According to r2SCAN, trigonal Cu$_{3}$GaAl$_{2}$O$_{6}$ [P$\bar{3}$m1] (temperature: 300) has a lattice thermal conductivity κ$_{L}$ in the c direction at 300 K from the phonon BTE with the r2SCAN functional of 51.02 W/m·K.

At the r²SCAN+rVV10 level, tetragonal Hg$_{2}$CdZnS$_{4}$ [I$\bar{4}$2m] (temperature: 300) shows a lattice thermal conductivity κ$_{L}$ in the c direction at 300 K from the phonon BTE with the r2SCAN functional of 0.68 W/m·K.

Experimentally, Sc2O3 (Ia-3) has a thermal conductivity of 18 W/(m K) (295 K). At the r2SCAN level, orthorhombic scandium sesquioxide (Sc$_{2}$O$_{3}$) [Pbcn] (temperature: 300) shows a lattice thermal conductivity κ$_{L}$ in the c direction at 300 K from the phonon BTE with the r2SCAN functional of 8.96 W/m·K.

At the r2SCAN level, tetragonal beryllium orthosilicate (Be$_{2}$SiO$_{4}$) [P$\bar{4}$2m] (temperature: 300) shows a lattice thermal conductivity κ$_{L}$ in the c direction at 300 K from the phonon BTE with the r2SCAN functional of 126.14 W/m·K.